compound & symmetry & case & experiment & theory & remark & result \\
\hline
Ge1 Hf1 Ir1 Li1 & F-43m, cubic & - & - & HSE06 hybrid DFT & - & calculated energy band gap 2.04 eV \\
La1 Rh1 Si2 & Cmcm, orthorhombic & under uniaxial strain of +1% in the [010] direction & - & MACE-MPA-0 (machine-learned potential) & - & atomic volume 19.6 Å³/atom \\
CuP2CrSe6 & C2 & - & - & B3PW91 & - & highest spin magnetic moment among all atomic sites 3.091 μ_B \\
Al4 Gd1 O12 Y3 & Pm, monoclinic & lattice fixed to that of GdY3Sc4O12 & - & r2SCAN meta-GGA & - & m_h* (harmonic average over directions) 1.224 m_0; highest spin magnetic moment among all atomic sites 6.949 μ_B \\
Hg1 Mg4 Pb1 Se4 Te2 & Cm, monoclinic & +3% biaxial (010) strain at constant perpendicular cell length & - & DFT (PBEsol) & - & m_h* (harmonic average over directions) 0.852 m_0; elastic strain energy 13.08 meV per atom; average in-plane stress (tensile positive) 2.218 GPa \\
Ba3 Ni1 O4 & R-3c, rhombohedral & -0.5% isotropic strain within the (0001) plane & - & vdW-DF & - & magnetic moment per atom 0.25 μ_B/atom \\
Ag3PO4 (silver orthophosphate) & I-42m, tetragonal & - & Ag3PO4 (P-43n): volume = 13.68 Å³/atom (diffraction) & SevenNet-0 (machine-learned potential) & - & atomic volume 15.0 Å³/atom \\
TiCo & Pm-3m & -2.4% uniaxial strain along [111] & - & WC & doubtful & highest spin magnetic moment among all atomic sites 0.751 μ_B \\
Ta2NbB4 & Immm & - & - & MS-B86bl & - & DOS within ~0.2 eV of E_F 0.270 states/eV per atom \\
CHN5O3 & Cc & -2.4% uniaxial strain along [001] & - & rVV10 & - & calculated smallest valence-to-conduction band gap at the same k-point 2.997 eV \\
Ni5Ag3 & Cmmm & - & - & SevenNet-0 (machine-learned potential) & - & bulk modulus B_0 152 GPa \\
F5 Fr1 K1 Mn1 & Pmmm, orthorhombic & shear strain of +5.4% between the [001] and [100] directions & - & HSE06 hybrid DFT & - & highest spin magnetic moment among all atomic sites 3.461 μ_B; elastic strain energy 2.343 meV per atom; stress in shear 0.678 GPa \\
MoIr2Co & Cmcm & +1.5% biaxial strain in the (001) plane, other dimensions held & - & DFT-LDA & - & DOS within ~0.2 eV of E_F 0.918 states/eV per atom \\
Br6 Ti1 Tl1 & R-3, rhombohedral & - & - & r2SCAN meta-GGA & - & atomic volume 30.6 Å³/atom \\
Zn3V2O8 (zinc orthovanadate) & R-3m, rhombohedral & -2% isotropic strain within the (0001) plane & unstrained Zn3V2O8 (Cmce): band gap = 2.96 eV (powder, UV-vis absorption edge with integrating sphere) & HSE06 hybrid DFT & - & calculated energy band gap 4.48 eV \\
Hf1 Ni2 Zn1 & P4/mmm, tetragonal & - & - & r2SCAN meta-GGA & - & crystal density 10.86 g/cm³; average nearest-neighbour interatomic distance 2.596 angstrom; length of lattice vector a 3.119 angstrom; lattice constant c 5.677 angstrom; average nearest-neighbor distance at the 14-coordinate Hf site 2.829 angstrom \\